Calculated properties

| compound | symmetry | case | method | remark | result | lab value |
|---|---|---|---|---|---|---|
| V2AlC MAX phase | - | under biaxial strain of -1% in the (11-20) plane | r²SCAN | - | unit-cell edge length c 12.98 Å; calculated density 5.017 g cm⁻³; avg. NN distance r_NN 2.172 Å; minimum distance from Al to its nearest neighbors 2.701 Å; maximum distance from Al to its first-shell neighbors 2.903 Å; out-of-plane strain ε_⊥ for the (11-20) orientation 0.574 % | unstrained V2AlC (211 MAX phase, P63/mmc): density 4.8 g/cm³; unstrained V2AlC (P63/mmc): a = 2.911, c = 13.101 Å (single crystal, single-crystal X-ray diffraction) |
| Al6 As1 P3 Sb2 | P3m1, #156 | uniaxial ε_[0001] = +1%, ε_⊥ = 0 | LC-ωPBE | - | calculated direct band gap 5.417 eV | - |
| Ir1 O4 V1 | Cmmm, #65 | - | r²SCAN | - | density of states N(E) averaged over approximately E_F ± 0.2 eV 0.507 states/eV per atom; DOS spin polarization near E_F 38.24 %; maximum site-projected spin moment 0.865 μ_B | - |
| L12 PdCu3 | Pm-3m, #221 | - | PET-OMAD-S (machine-learned potential) | without LO-TO splitting | ω_max(Γ) 244 cm⁻¹ | - |
| Al3VO4Cl4 | Fmm2 | - | rVV10 | - | bulk modulus K 51 GPa | - |
| C5 V3 W2 | P-6m2, #187 | - | OFR2 | - | density of states N(E) averaged over approximately E_F ± 0.2 eV 0.715 states/eV per atom | - |
| Hf3Ag | P4/mmm | - | HSE12s | - | density of states N(E) averaged over approximately E_F ± 0.2 eV 0.608 states/eV per atom; Voigt–Reuss–Hill shear modulus 56.83 GPa; VRH Young's modulus 144.8 GPa; elastic stiffness c11 194.4 GPa; elastic stiffness c12 50.02 GPa; elastic stiffness c13 79.35 GPa | - |
| Ni1 Si1 Ta1 | F-43m, #216 | under an applied pressure of 20 GPa | MACE-MPA-0 (machine-learned potential) | without LO-TO splitting | ω_max(Γ) 361 cm⁻¹ | - |
| C1 Si1 Ti1 V1 | Pmm2, #25 | - | vdW-DF2 | - | density of states N(E) averaged over approximately E_F ± 0.2 eV 0.719 states/eV per atom | - |
| Al1 As1 B5 P5 | Pm, #6 | ε_[010] = +2%, uniaxial | r²SCAN | - | lattice parameter a 5.821 Å; b-axis lattice constant 3.389 Å; unit-cell edge length c 8.248 Å; calculated density 3.171 g cm⁻³; avg. NN distance r_NN 2.020 Å; minimum distance from P to its nearest neighbors 1.966 Å | - |
| Al3 Au1 Ge2 Y3 | P-62m, #189 | - | HSE03 | - | cell volume per atom 20.3 Å3/atom | - |
| Ag2 Ge1 Te4 Zn1 | I-42m, #121 | - | r2SCAN+SOC | - | formation energy per atom -0.19 eV atom⁻¹ | - |
| I6 Rb2 Zr1 | Fm-3m, #225 | - | GGA-PBEsol | - | formation energy per atom -1.41 eV atom⁻¹ | - |
| Al4 Co3 Ni1 | Im-3m, #229 | - | r²SCAN | - | calculated density 6.198 g cm⁻³; avg. NN distance r_NN 2.463 Å; lattice parameter a 5.688 Å; average distance from the Al site to its 8 nearest neighbors 2.463 Å | - |
| Pd5 Se2 Sn1 | I4/mmm, #139 | - | HSE06+D3(BJ) | - | formation energy per atom -0.55 eV atom⁻¹ | - |
| Cd5 Se2 Te4 Zn1 | P3m1, #156 | - | PET-OMAD-S (machine-learned potential) | - | elastic stiffness c44 12.48 GPa; ν_H 0.352; polycrystalline longitudinal sound velocity 3.323 km/s; transverse wave speed c_T in a polycrystalline solid 1.589 km/s; θ_D from elastic constants 169.1 K | - |
| In1 Ru1 Zr2 | P4/mmm, #123 | under an applied pressure of 16 GPa | PET-OMAD-S (machine-learned potential) | - | lowest zone-centre optic mode frequency (negative when imaginary) 117.1 cm⁻¹ | - |
| Cr1 Hf2 N3 | Immm, #71 | under biaxial strain of +0.75% in the (001) plane | AM05 | - | density of states N(E) averaged over approximately E_F ± 0.2 eV 0.309 states/eV per atom; DOS spin polarization near E_F -21.66 %; maximum site-projected spin moment 2.420 μ_B | - |
| Si2 Sn1 | I4_1/amd, #141 | under biaxial strain of -0.75% in the (001) plane | GGA-PBEsol | - | cell volume per atom 24.2 Å3/atom | - |
| ReO3-type WO3 | - | (111) biaxial strain, ε_∥ = +3.6%, ε_⊥ = 0 | SevenNet-l3i5 (machine-learned potential) | without LO-TO splitting | ω_max(Γ) 508 cm⁻¹ | - |
| MgZn3Te4 | Amm2 | - | r²SCAN | - | lattice parameter a 4.379 Å; b-axis lattice constant 8.777 Å; unit-cell edge length c 12.43 Å; calculated density 5.082 g cm⁻³; avg. NN distance r_NN 2.666 Å; mean separation ⟨d⟩ between zinc and its 4 closest neighbors 2.666 Å | - |
| TaNb2Mo2Rh | I4mm | at 4 GPa | PET-OMAD-S (machine-learned potential) | without LO-TO splitting | ω_max(Γ) 260 cm⁻¹ | - |
| Ge9 Sn5 | R3m, #160 | - | r2SCAN+rVV10 | doubtful: it includes the strain energy of another functional's geometry | formation energy per atom 0.05 eV atom⁻¹ | - |
| Ta2 Te1 | P4/nmm, #129 | - | HSE06+D3(BJ) | - | cell volume per atom 19.8 Å3/atom | - |